First-principles data

kochkarite (PbBi₄Te₇), +0.8% uniaxial strain parallel to [112̄0] by GFN1-xTB (tight binding) => mean atomic volume 30.3 Å³ per atom
WP (P6̄m2) by MACE-MPA-0 (machine-learned potential) => mean atomic volume 14.4 Å³ per atom; vs lab value: WP (Pnma): volume 14.39 Å³/atom (diffraction)
Na₄Ag₄Se₂TeS (I4mm), +0.8% uniaxial strain parallel to [100] by LDA => mean atomic volume 20.6 Å³ per atom
Ru5Si3 (Pbam), +2.4% uniaxial strain along [001] by LDA => mean atomic volume 12.7 Å³ per atom